Computed values

Task: estimate the PBEsol result for the Sr$_\text{K}$ defect in tetragonal ZnNaK$_2$F$_6$ (space group I4/m) (sublattice concentration 1/6).
Answer: lattice constant a 5.865 Å, lattice constant c 8.257 Å, mean distance from the doped site to its 12 nearest neighbours 2.828 Å and change in volume per atom -0.344 %

Task: estimate the r²SCAN+rVV10 result for the Ni$_\text{S}$ defect (site 3 of 3) in monoclinic HfS$_3$ (space group P2$_1$/m) (4.17% Ni doping).
Answer: computed widest gap near the Fermi level 1.121 eV and computed gap between filled and empty levels 1.121 eV
In the lab, undoped HfS3 (monoclinic P2_1/m, P21/m) shows a band gap of 2.45 eV (single crystal, UV-VIS absorption).